Calculations on HfTi₃Si₃Ge (Pm) with DFT (PBEsol) yield a near-Fermi-level density of states (DOS, window half-width ≈ 0.2 eV) of 0.283 states/eV per atom.

Calculations on TiWN₂ (R3̄m) (at 6 gigapascals) with r²SCAN+rVV10 yield a near-Fermi-level density of states (DOS, window half-width ≈ 0.2 eV) of 0.488 states/eV per atom and a ⟨vF⟩ of 6.282 10⁵ m/s.

With DFT (r2SCAN), we obtain for ReB₂ (Pmmn) a near-Fermi-level density of states (DOS, window half-width ≈ 0.2 eV) of 0.273 states/eV per atom and a m.p. of 2370 K. As measured, ReB2 (P63/mmc) has a melting point of 2670 K (roughly, by thermal analysis).

With r²SCAN+rVV10, we obtain for ZrNbC2 (R-3m) (on the lattice of TiNbC2) a near-Fermi-level density of states (DOS, window half-width ≈ 0.2 eV) of 0.265 states/eV per atom and a ⟨vF⟩ of 7.260 10⁵ m/s.